Sr2RuMnO6 [P4/mbm]; mBEEF; density of states within about 0.4 eV of the Fermi level 0.213 states/eV per atom; spin polarisation near the Fermi level -27.86 %; largest spin moment on one atom 3.127 μB
Mg3Zn3S2Se4 [P3m1]; PET-MAD-S 1.6 (machine-learned potential); elastic constant C44 18.69 GPa; Poisson's ratio (Hill average) 0.322; longitudinal speed of sound in a polycrystal 4.773 km/s; transverse speed of sound in a polycrystal 2.445 km/s; elastic Debye temperature 285.3 K
LaAsO4 [I41/amd]; DFT-r2SCAN (remark: doubtful); hole mass (harmonic mean over directions) 1.828 m_e
Ca3In [Cmcm]; DFT-r2SCAN; density of states within about 0.2 eV of the Fermi level 0.802 states/eV per atom
Pb3SnS4 [Pmn21]; DFT-r2SCAN; formation energy -0.61 eV per atom
LaAu2Li2 [I4/mmm]; DFT-HSE06; volume 21.4 Å³ per atom
Ca2AuP [R3m]; WC; mean electron effective mass 0.46 electron masses
Zr6FeBi2 [P-62m]; WC; formation energy -0.39 eV per atom
Be2Sn2P3Bi [C2]; PET-OMAD-S (machine-learned potential); shear modulus (Hill average) 36.44 GPa; Young's modulus (Hill average) 92.34 GPa; Poisson's ratio (Hill average) 0.267; longitudinal speed of sound in a polycrystal 4.632 km/s; transverse speed of sound in a polycrystal 2.612 km/s; elastic Debye temperature 310.3 K
In3Al5As3Sb5 [R3m], at the lattice parameters of Ga3Al5As3Sb5; DFT-PBEsol; calculated band gap 0.00 eV
Ta3Mn8Zn [P3m1]; MACE-MPA-0 (machine-learned potential); volume 12.8 Å³ per atom
MnPd5Si [P4/mmm], biaxially strained by +1.2% in the (001) plane; MACE-MPA-0 (machine-learned potential); volume 15.6 Å³ per atom
AgYS2 [R3m]; DFT-HSE06; calculated smallest direct gap 3.345 eV; hole mass (harmonic mean over directions) 0.566 m_e; median energy of the optical transitions 6.811 eV
VCr2GaB4 [Pmmm]; DFT-PBEsol; elastic Debye temperature 795.2 K
Cs3NbO4 [Imm2]; DFT-HSE06; volume 26.9 Å³ per atom
MgZrIrAl [F-43m]; DFT (LDA); mean electron effective mass 1.16 electron masses
CaCo3SiGe3O12 [R-3]; DFT-r2SCAN; largest spin moment on one atom 2.607 μB
W2Mo2NbCrC6 [Cm], -2.4% biaxial strain in the (001) plane; PET-OMAD-S (machine-learned potential); volume 9.8 Å³ per atom
Cs2KRuC6N6 [Fm-3m]; DFT-PBEsol; density of states within about 0.4 eV of the Fermi level 0.360 states/eV per atom; spin polarisation near the Fermi level -44.50 %; largest spin moment on one atom 0.650 μB
Ni4Ag5Cu [P4/mmm]; MACE-MPA-0 (machine-learned potential); formation energy 0.26 eV per atom
Ag2CdGeSSe3 [Cm]; DFT-HSE06; lattice constant a 8.190 Å; lattice constant b 8.290 Å; lattice constant c 7.293 Å; density 5.400 g/cm³; mean distance to the nearest neighbour 2.410 Å
ScPd2Ga [Cmcm]; MACE-MPA-0 (machine-learned potential) (remark: without LO-TO splitting); highest zone-center phonon frequency 232 cm⁻¹
SnSi5N8 [Pm]; GFN1-xTB (tight binding); hole mass (harmonic mean over directions) 2.172 m_e; shear modulus (Hill average) 73.47 GPa; Young's modulus (Hill average) 188.9 GPa; Poisson's ratio (Hill average) 0.286; Vickers hardness (empirical estimate) 11.09 GPa
BaBPO5 [P3221]; HSE06+BSE; reflectance at 589 nm 7.221 %; refractive index at 589 nm 1.735
B-type Y2O3; DD-RSH-CAM; calculated smallest direct gap 7.093 eV; median energy of the optical transitions 11.99 eV [measured: Y2O3 (Ia-3): band gap 5.6 eV (approximate value)]
CdZn3Se2Te2 [R3m]; DFT-PBEsol; volume 21.5 Å³ per atom
YRu2GeP [I4mm]; DFT-r2SCAN; density of states within about 0.2 eV of the Fermi level 0.328 states/eV per atom
CO2 [P4_2/mnm]; DFT (LDA); lowest optical phonon at the zone centre (negative if imaginary) 121.1 cm⁻¹
TaVIr10 [Imm2], biaxially strained by +3.6% in the (001) plane; DFT-PBEsol; density of states within about 0.4 eV of the Fermi level 0.929 states/eV per atom; energy relative to the unstrained cell 69.41 meV/atom; mean in-plane stress, positive in tension 20.23 GPa
CsCl-type RhIn [Pm-3m], -0.5% biaxial strain in the (110) plane; DFT-PBEsol; volume 16.2 Å³ per atom [measured: unstrained RhIn (Pm-3m): volume 16.32 Å³/atom (diffraction)]
Fe6C3N2 [R-3m], pressure: 4 GPa; MGGAC; calculated band gap 0.00 eV
ScOF [R-3m]; r2SCAN-L; calculated smallest direct gap 4.610 eV